With PET-MAD-S 1.6 (machine-learned potential), we obtain for Sc2Cl3Br3 (Pm) an incompressibility of 12 GPa.
Calculations on Al2PAs (P3m1) with GFN1-xTB (tight binding) yield an incompressibility of 69 GPa.
Calculations on the yttrium scandium indium nitride Y₂ScInN₄ (R3̄m, No. 166) with MACE-MPA-0 (machine-learned potential) yield an incompressibility of 167 GPa.
With PET-OMat-S (machine-learned potential), we obtain for Ta₃VSe₁₆I₂ (F222, No. 22) an incompressibility of 16 GPa.
With PET-OMAD-S (machine-learned potential), we obtain for Al5Sb4Bi (I-4m2) an incompressibility of 50 GPa.
Measurements on Pt (Fm-3m) find a bulk modulus of 278 GPa (compressibility). Calculations on Pt (Fm-3m) with DFT (PBEsol) yield an incompressibility of 291 GPa.
Calculations on Sr2SeSO2 (R3m) with SevenNet-l3i5 (machine-learned potential) yield an incompressibility of 40 GPa.
With PET-MAD-S 1.6 (machine-learned potential), we obtain for GeSiC2 (I-42d) an incompressibility of 193 GPa.
Experimentally, NiO (Fm-3m) has a bulk modulus of 199 GPa (bunsenite, 298 K, isothermal). With MACE-MPA-0 (machine-learned potential), we obtain for NiO (Fm-3m) an incompressibility of 199 GPa.
With revPBE+D3, we obtain for MgZn₂SeTe₂ (P3m1, No. 156) an incompressibility of 46 GPa.
With r2SCAN meta-GGA, we obtain for SrSeS (Cc, No. 9) an incompressibility of 40 GPa.
With DFT-LDA, we obtain for sodium thioarsenate (I4̄3m, No. 217) an incompressibility of 31 GPa.
Calculations on the tantalum molybdenum nitride TaMoN₂ (P3̄m1, No. 164) with MACE-MPA-0 (machine-learned potential) yield an incompressibility of 378 GPa.
Calculations on the magnesium manganese fluoride MgMnF₄ (Cmmm, No. 65) with PET-OMat-S (machine-learned potential) yield an incompressibility of 87 GPa.
With PET-OMat-S (machine-learned potential), we obtain for the titanium bismuth scandium oxide TiBiSc₂O₆ (R3, No. 146) an incompressibility of 131 GPa.
In experiments on NbSi2 (P6222), the bulk modulus is 191.5 GPa (single crystal, resonant ultrasound spectroscopy). With PET-MAD-S 1.6 (machine-learned potential), we obtain for C40 niobium disilicide an incompressibility of 162 GPa.